Calculated properties

Measurements on Mn3Ge (P63/mmc) find a = 5.347 Å (D0_19, composition Mn3.4Ge). When hexagonal Mn3Ge (No. 194) is calculated with PBEsol, the unit cell dimension a is 5.098 Å, the lattice constant c is 4.114 Å, the D_calc is 8.517 g/cc, the nearest-neighbor distance averaged over all atoms is 2.485 Å and the closest atom–atom distance is 2.464 Å.
We ran PBE on an antifluorite diiridium phosphide(111) slab (16.1 Å thick layer) and found that its electron work function is 5.0 eV.
When Mn substituting for Mg in NiAs-type MgS (P63/mmc) (1 in 18) is calculated with PBEsol, the substitution energy E_sub is 2.1 eV.
When the (11-20) surface of KGdOSe (R3m) (3.8 Å film) is calculated with PBE, the IP is 4.7 eV.
In the lab, AuCu (P4/mmm) shows a volume of 14.39 Å³/atom (diffraction). We ran PBEsol on AuCu (Pmmn) and found that its average volume per atom is 15 Å³ per atom.
We ran LDA on a sheet of InSbTe3 (R3m) (3 layers) (remark: doubtful) and found that its electron work function is 4.8 eV.
We ran PBE on hexagonal SnCdPt2 (No. 187) and found that its single-crystal elastic constant C13 is 88.86 GPa, its single-crystal elastic constant C33 is 219.0 GPa, its single-crystal elastic constant C44 is 48.59 GPa and its Poisson's ratio νH in the Hill approximation is 0.392.
When Al substituting for Si (site 3 of 6) in Si6Ge5Sn (P3m1) (5.56% Al) is calculated with r²SCAN, the DOS near EF (about ±0.4 eV) is 0.085 states/eV per atom.